CSi (P3m1), +1.5% biaxial strain in the (11-20) plane by r2SCAN (remark: without LO-TO splitting) → highest Γ-point phonon frequency 911 cm⁻¹; vs observed: unstrained CSi (3-layer polytype, F-43m): highest zone-centre phonon = 795 cm⁻¹ (Raman)
Ge2MgO6Sn (R3) by r2SCAN → average electron effective mass 0.35 mₑ
O4PSc (P21/c) by HSE06 → calculated bandgap 4.99 eV; vs observed: O4PSc (I41/amd): optical gap = 7.5 eV (powder, exciton peak in VUV luminescence excitation spectrum)
BaSrZn (F-43m) by PET-MAD-S 1.6 (machine-learned potential) → average volume per atom 41.9 A^3/atom